Simulation summary

Compound & Space group & Case & experiment & Functional & Atomic volume [Å³ per atom] \\
\hline
CaIn3 & Pm-3m & - & - & WC & 25 \\
AlSCl & R3m & +1.6% uniaxial strain along [11-20] & - & HSE06+D3 & 24 \\
SC16 gallium monoarsenide & - & (001) in-plane biaxial strain of +2.4% & unstrained GaAs (F-43m): volume = 22.59 Å³/atom (diffraction) & PBEsol+D3 & 21 \\
cubic Ba2LaNbO6 & Fm-3m & - & Ba2LaNbO6 (C2/m): volume = 16.10 Å³/atom (diffraction) & TM & 16 \\